Simulation summary

Q: What does MACE-MPA-0 (machine-learned potential) give for trigonal GdLuO₃ (P3m1, #156)?
A: The E_f is -3.66 eV atom⁻¹.

Q: What does DFT-PBE give for tetragonal Rh₅FeTi₂B₂ (P4/mbm, #127)?
A: The E_f is -0.57 eV atom⁻¹.

Q: What does DFT-PBEsol give for monoclinic NiPd₅Co₁₀ (Pm, #6)?
A: The E_f is 0.06 eV atom⁻¹.

Task: estimate the DFT-r2SCAN result for trigonal ordered HgS₀.₅Se₀.₅ (P3m1, #156).
Answer: E_f -0.21 eV atom⁻¹

Task: estimate the DFT-PBEsol result for hexagonal AlRu (P6̄m2, #187).
Answer: E_f -0.45 eV atom⁻¹
Experimentally, AlRu (Pm-3m) has a formation enthalpy of -109 kJ/mol (calorimetry).

Q: What does DFT (LDA) give for SnMoSSe3 (P3m1) (remark: doubtful: it includes the strain energy of another functional's geometry)?
A: The E_f is -0.34 eV atom⁻¹.

Q: What does PBE+D3(BJ) give for trigonal BiSbS₂ (P3m1, #156)?
A: The E_f is -0.29 eV atom⁻¹.

Q: What does SCAN give for VNbO4 (P-4m2)?
A: The E_f is -2.79 eV atom⁻¹.

Task: estimate the r²SCAN+rVV10 result for hexagonal ordered Ge₀.₅Si₀.₅C (P6̄m2, #187).
Answer: E_f 0.52 eV atom⁻¹

Task: estimate the PBE+U result for monoclinic Zn₂FeMg₂O₅ (C2/m, #12).
Answer: E_f -2.18 eV atom⁻¹

Task: estimate the DFT-PBEsol result for hexagonal Mo₂NbN₃ (P6̄m2, #187).
Answer: E_f -0.83 eV atom⁻¹

Task: estimate the MACE-MPA-0 (machine-learned potential) result for rhombohedral CuRu (R3̄m, #166).
Answer: E_f 0.30 eV atom⁻¹

Task: estimate the DFT-PBEsol result for monoclinic Pb₆TeS₂Se₃ (Cm, #8).
Answer: E_f -0.51 eV atom⁻¹

Task: estimate the SevenNet-l3i5 (machine-learned potential) result for TiWN2 (P-6).
Answer: E_f -0.85 eV atom⁻¹

Task: estimate the DFT-PBE result for monoclinic ordered Hf₀.₅Zr₀.₅O₂ (P2₁/c, #14).
Answer: E_f -3.43 eV atom⁻¹

Q: What does DFT-PBE give for tetragonal Ru₂MoTi (P4/mmm, #123)?
A: The E_f is -0.27 eV atom⁻¹.

Task: estimate the DFT-PBEsol result for Fe4Co3Pt (Cmmm) (remark: doubtful: it includes the strain energy of another functional's geometry).
Answer: E_f -0.01 eV atom⁻¹

Task: estimate the PBEsol+D3(BJ) result for monoclinic BiSbSe₃ (C2, #5).
Answer: E_f -0.24 eV atom⁻¹

Q: What does rVV10 give for TaPtTe4 (P2/m)?
A: The E_f is -0.18 eV atom⁻¹.

Q: What does r²SCAN+rVV10 give for trigonal PtSeTe (P3m1, #156)?
A: The E_f is -0.43 eV atom⁻¹.

Q: What does PET-OMAD-S (machine-learned potential) give for rhombohedral Ga₇PAs₅Sb (R3m, #160)?
A: The E_f is -0.28 eV atom⁻¹.

Task: estimate the PET-MAD-S 1.6 (machine-learned potential) result for orthorhombic AlB₅P₆ (Amm2, #38) (remark: doubtful: it includes the strain energy of another functional's geometry).
Answer: E_f 0.06 eV atom⁻¹

Q: What does DFT (LDA) give for cubic ordered PdIn₁.₂₅Ga₀.₇₅ (P4̄3m, #215) (remark: doubtful: it includes the strain energy of another functional's geometry)?
A: The E_f is -0.36 eV atom⁻¹.

Q: What does DFT-r2SCAN give for TaV2W3 (Cmmm) (remark: doubtful: it includes the strain energy of another functional's geometry)?
A: The E_f is -0.03 eV atom⁻¹.